formula; space group; method; cell volume per atom [A^3/atom]; experimental value
Sc3OsC4; Immm; r2SCAN; 11.5; volume 11.51 Å³/atom (293 K, diffraction)